CdHgZnS3 (010) (Cm), 8.1 Å thick layer by Stillinger-Weber (force field) → surface energy σ 0.9 J/m²
ZrTaC2 (P4/mmm), (110) surface, 9.2 Å film by DFT (PBEsol) (remark: doubtful: it includes the strain energy of another functional's geometry) → surface energy σ 1.7 J/m²
TiPtSe2Te2, sheet by DFT (PBEsol) (remark: doubtful) → electron affinity (EA) 4.6 eV
YAlN2 (R-3m), Hg_Y, 1 out of 7 by DFT (r2SCAN) → substitutional energy 6.5 eV
Ga4AlAs5 (Cm), V_As^{×} (site 3 of 5), 30-atom host supercell by DFT (LDA) (remark: doubtful) → total spin moment per cell 0.265 μB, max. atomic spin moment m_s 0.023 μB
tetragonal BaTiO3 (P4mm), neutral O interstitial, 30-atom cell, from the pure elements by DFT (r2SCAN) (remark: doubtful: it includes the strain energy of another functional's geometry) → E_form 2.1 eV
Ga3As2Sb (100) (Imm2), 6.2 Å thick layer by DFT (PBEsol) → electron affinity (EA) 4.8 eV
Sn3SiO8 (P2/m) by DFT (PBE) → theoretical density 6.227 g/cm^3, mean nearest-neighbour (NN) spacing 1.957 Å, lattice parameter along the a axis 4.653 Å, b lattice parameter 3.123 Å, c lattice constant 9.401 Å, lattice angle β of the conventional cell 91.13 deg
In2Al2PAs3 (R3m), Ge substituting for Al (site 2 of 2), 1 in 8 by DFT (LDA) (remark: doubtful) → total spin moment per cell 0.244 μB, max. atomic spin moment m_s 0.029 μB
Ni2InBi (Pmn2_1) by DFT (PBEsol) → density of states within about 0.2 eV of the Fermi energy 0.589 states/eV per atom
Pb3SSeTe (P3m1), Al substituting for Pb (next to 3 S and 3 Te), 1 in 12 by r2SCAN+rVV10 (remark: doubtful: the moment doesn't fit the electron count, so bands are partly filled on this k-mesh) → total spin moment per cell 0.778 μB, max. atomic spin moment m_s 0.081 μB
Zn5S3SeTe (010) (Imm2), 7.9 Å thick layer by HSEsol → electron affinity (EA) 3.3 eV
CrMnAs2 (Pmc21) by DFT (LDA) → net magnetic moment μ 0.8 μB/atom
Hg5SSe2Te2 (11-20) (R3m), 8.8 Å thick layer by DFT (PBE) (remark: doubtful: it includes the strain energy of another functional's geometry) → surface energy σ 0.0 J/m²
rubidium germanium trichloride (P2_1/m) by SCAN (remark: doubtful: it includes the strain energy of another functional's geometry) → formation enthalpy -1.5 eV per atom
CdZnTe2 (11-20) (P3m1), 4.5 Å thick layer by PBE+D3(BJ) (remark: doubtful: it includes the strain energy of another functional's geometry) → surface energy σ 0.3 J/m²
CdFeCoSb2P6O24 (R3) by PBE+U → electron effective mass 3.71 mₑ
InAl3O6 (R-3) by HSE06@PBE → calculated width of the largest electronic gap close to E_F 5.564 eV, calculated electronic gap between occupied and empty levels 5.564 eV
SiGe7 (P-43m) by Tersoff (force field) → mean atomic volume 22 Å^3/atom
AuScSSe (P3m1), sheet, 1L by PBE+D3(BJ) (remark: doubtful) → valence band maximum below the vacuum level 5.0 eV
KHInBP2O9 (P-1) by PBEsol+D3(BJ) → mean atomic volume 12 Å^3/atom
double perovskite Sr2CaTeO6, N_O (site 3 of 3), 8.33% N substitution by DFT (LDA) → calculated width of the largest electronic gap close to E_F 2.165 eV, calculated electronic gap between occupied and empty levels 0.033 eV; vs expt.: undoped Sr2CaTeO6 (monoclinic double perovskite, P21/c): band gap = 3.75 eV (ceramic, UV-vis diffuse reflectance)
PbSiGe2 (11-20) (R3m), 10.4 Å thick layer by PBEsol+D3(BJ) → E_vac − E_F 4.6 eV
sphalerite zinc monoselenide by SevenNet-0 (machine-learned potential) → mean atomic volume 24 Å^3/atom; vs expt.: volume = 22.55 Å³/atom (diffraction)